Computed values

crystal  symmetry  case  method  remark  result  expt.
Hf2TcRu  Fm-3m  -  r²SCAN  -  optical absorption per unit volume of a small spherical particle in water between 400 and 700 nm 8.1 μm²/μm³; optical absorption per unit volume of a small spherical particle in water between 700 and 1350 nm 8.4 μm²/μm³  -
monoclinic Cl₆NaW  C2/c, No. 15  -  r2SCAN+U+rVV10  -  energy above the convex hull 17 meV/atom; ρ 3.43 g/cm³  -
tetragonal Mn₂NbTi₃  P4/mmm, No. 123  -  r²SCAN  -  imaginary dielectric function ε2 (interband only) at 0.5 eV 60; imaginary dielectric function ε2 (interband only) at 0.75 eV 48; imaginary dielectric function ε2 (interband only) at 1 eV 37; imaginary dielectric function ε2 (interband only) at 1.25 eV 33; imaginary dielectric function ε2 (interband only) at 1.5 eV 29; imaginary dielectric function ε2 (interband only) at 2 eV 22  -
LiLaOS  P4/nmm  -  r2SCAN shifted to the HSE06 gap  -  index of refraction at 589 nm for light polarized perpendicular to the c-axis 2.25; n (E ∥ c, λ = 589 nm) 2.20  -
TiMnPt2  P4/mmm  -  r²SCAN  -  occupation n_3d per Ti atom 2.8; occupied Ti 3d band centre relative to EF -2.56 eV; occupation n_3d per Mn atom 5.6; occupied Mn 3d band centre relative to EF -2.88 eV; occupation n_5d per Pt atom 9.0; occupied Pt 5d band centre relative to EF -4.15 eV  -
Sc4Ti2Sn3C3  C2/c  119Sn Mössbauer spectrum  r²SCAN  -  mean IS (vs. CaSnO₃ or SnO₂) 2.16 mm/s  -
calcite-type gallium orthoborate  -  -  r²SCAN  -  Vzz at the Ga nucleus -1.70 ×10²¹ V/m²; asymmetry parameter of the electric field gradient at Ga 0.00; Ga NQCC (absolute value) 7.05 MHz; highest zero-field quadrupole resonance frequency of the Ga nuclei 3.52 MHz; Vzz at the B nucleus 2.85 ×10²¹ V/m²; asymmetry parameter of the electric field gradient at B 0.00  -
orthorhombic B₇CoTa₃  Cmcm, No. 63  -  r²SCAN  -  real part of the dielectric function at 633 nm -1.2; imaginary permittivity ε″ at 633 nm 27  -
rhombohedral CoCr₃Na₃Se₈  R3̄m, No. 166  -  r²SCAN  -  cobalt site moment 0.13 μ_B; chromium site moment 2.88 μ_B  -
HfF4  C2/c  -  r²SCAN  -  elastic modulus c44 106 GPa; elastic modulus c55 87.6 GPa; elastic modulus c66 90.7 GPa; elastic modulus c15 -31.6 GPa; elastic modulus c25 -8.3 GPa; elastic modulus c35 -24.8 GPa  -
tetragonal Au₈Ge  I4/mmm, No. 139  -  r²SCAN  metallic, and in good metals electrons carry most of the heat  B/G 14.8; longitudinal speed of sound 2.97 km/s; shear wave velocity 0.74 km/s; average speed of sound 0.85 km/s; TD 97 K; κL,min 0.37 W/m·K  -
orthorhombic Fe₅SnU  Pnma, No. 62  -  r²SCAN  -  Vzz at the Sn nucleus 5.58 ×10²¹ V/m²; asymmetry parameter of the electric field gradient at Sn 0.85  -
orthorhombic AlF₅Li₂  Cmcm, No. 63  -  r²SCAN  -  energy above the convex hull 19 meV/atom; crystal binding energy relative to isolated atoms 4.92 eV/atom; ρ 2.63 g/cm³  -
β-magnesium silver antimonide  -  -  r²SCAN  -  V/N 22.2 Å3/atom  MgAgSb (I-4c2): volume 22.27 Å³/atom (diffraction)
monoclinic iridium disulphide (IrS₂)  C2/m, No. 12  -  r²SCAN  -  DOS at EF with SOC 0.36 per eV per atom; cohesive energy Ec including the spin-orbit interaction 4.55 eV/atom  IrS2 (Pnma): cohesive energy 4.77 eV per atom
tetragonal ordered Ba₀.₂Sr₀.₈Te  I4/mmm, No. 139  -  r2SCAN+rVV10  -  in-plane (ab) electron effective mass 0.28 m0; me*[001] 2.4 m0  -
Tb2Pt9Ge3  C2/c  -  r²SCAN  -  nearest-neighbour bond length d(Pt–Ge) 2.46 Å; nearest-neighbour bond length d(Tb–Pt) 2.94 Å  -
tetragonal Cu₃HfPt₄  I4/mmm, No. 139  -  r²SCAN  -  Fermi-level DOS projected onto Hf 5d orbitals (per eV per Hf atom) 0.42; Fermi-level DOS projected onto Pt 5d orbitals (per eV per Pt atom) 0.29; Fermi-level DOS projected onto Cu 3d orbitals (per eV per Cu atom) 0.18  -
monoclinic Li₃MnSe₆Zr₂  C2/m, No. 12  -  r²SCAN  -  total magnetic moment per atom 0.00 μB/atom  -
tetragonal CaIn₇Pt₂  I4/mmm, No. 139  -  r²SCAN  metallic, and in good metals electrons carry most of the heat  B/G 2.47; longitudinal speed of sound 3.41 km/s; shear wave velocity 1.75 km/s; average speed of sound 1.96 km/s; TD 203 K; κL,min 0.47 W/m·K  -
tetragonal CaNi₂PSi  I4mm, No. 107  -  r²SCAN  -  Vzz at the Ca nucleus -0.58 ×10²¹ V/m²; asymmetry parameter of the electric field gradient at Ca 0.00; Ca NQCC (absolute value) 0.572 MHz; highest zero-field quadrupole resonance frequency of the Ca nuclei 0.123 MHz; Vzz at the Ni nucleus -1.07 ×10²¹ V/m²; asymmetry parameter of the electric field gradient at Ni 0.17  -
α-ThSi2-type lanthanum digermanide  -  -  r²SCAN  -  Vzz at the La nucleus 3.00 ×10²¹ V/m²; asymmetry parameter of the electric field gradient at La 0.00; La NQCC (absolute value) 14.9 MHz; highest zero-field quadrupole resonance frequency of the La nuclei 3.20 MHz; Vzz at the Ge nucleus -10.5 ×10²¹ V/m²; asymmetry parameter of the electric field gradient at Ge 0.06  -
tetragonal MnPdZr₂  P4/mmm, No. 123  -  r²SCAN  -  ⟨q_Bader⟩(Zr) 1.10 e; ⟨q_Bader⟩(Mn) -0.80 e; ⟨q_Bader⟩(Pd) -1.40 e  -
orthorhombic Pt₃Sb  Cmmm, No. 65  -  r²SCAN  -  colour parameter L* 82; color coordinate a* -1; colour coordinate b* -1; CIELAB chroma C* 2  -
monoclinic As₄Ba₂Sn₂Sr  C2/m, No. 12  -  r2SCAN+rVV10  -  reflectance dip wavelength 520 nm; reflectance R(λ_dip) 37 %  -
In3GaBi2  Pmc21  -  r2SCAN+rVV10  -  real part of the dielectric function at 633 nm -25; imaginary permittivity ε″ at 633 nm 31  -
orthorhombic NaCHN₄·H₂O  Pmma, No. 51  -  r2SCAN+rVV10  -  V/N 10.0 Å3/atom  volume 10.64 Å³/atom (diffraction)
triclinic SiTe₃V  P1̄, No. 2  -  r2SCAN+rVV10  -  occupied Te 5p band centre relative to EF -2.54 eV  -
rhombohedral O₆Se₂Te  R3, No. 146  -  r2SCAN+rVV10 shifted to the HSE06 gap  -  static refractive index n(0) 2.24; ε_inf 5.00; index of refraction at 589 nm 2.45; static electronic birefringence 0.212; birefringence value (Δn) at λ = 589 nm 0.381; direct absorption onset at α = 1 μm⁻¹ 2.29 eV  -
monoclinic Au₄Ba₃Ge₂  C2/m, No. 12  -  r²SCAN  -  ΔEf -0.74 eV/atom  -
orthorhombic SnTi₆Zn₅  Cmmm, No. 65  -  r²SCAN  -  ΔEf -0.29 eV/atom  -
orthorhombic EuZn₂  Imma, No. 74  -  r²SCAN  -  Fermi-level DOS projected onto Eu 5d orbitals (per eV per Eu atom) 0.89; Fermi-level DOS projected onto Eu 4f orbitals (per eV per Eu atom) 0.50; Fermi-level DOS projected onto Zn 3d orbitals (per eV per Zn atom) 0.007  -